Simulation summary

formula & space group & system & theory & result & experiment \\
\hline
V3Cr2C2N3 & R3m & - & r²SCAN & length of lattice vector a 2.939 Å; c 36.09 Å; volumetric mass density 5.959 g/cc; nearest-neighbor distance averaged over all atoms 2.050 Å & - \\
Sc6IrCo5 & Cmmm & +1.5% uniaxial strain along [001] & GGA-PBEsol & length of lattice vector a 4.361 Å; unit-cell parameter b 13.07 Å; c 6.279 Å; volumetric mass density 7.022 g/cc; nearest-neighbor distance averaged over all atoms 2.666 Å; distance from scandium to the closest atom in its first coordination shell 2.659 Å & - \\
monoclinic MoReS$_{4}$ & #11 & under 2 GPa pressure & r2SCAN+D3(BJ) & length of lattice vector a 5.664 Å; unit-cell parameter b 3.149 Å; c 11.83 Å; volumetric mass density 6.508 g/cc; nearest-neighbor distance averaged over all atoms 2.376 Å; distance from sulfur to the closest atom in its first coordination shell 2.330 Å & - \\
4BS (Pb$_{5}$SO$_{8}$) & - & - & GGA-PBEsol & length of lattice vector a 7.344 Å; unit-cell parameter b 11.67 Å; c 11.56 Å; volumetric mass density 8.018 g/cc; nearest-neighbor distance averaged over all atoms 1.981 Å; conventional unit cell angle β 90.37 deg & a = 7.297, b = 11.698, c = 11.498 Å (diffraction, on the paper's own axes), density 8.1047 g/cm³ (monoclinic, single crystal) \\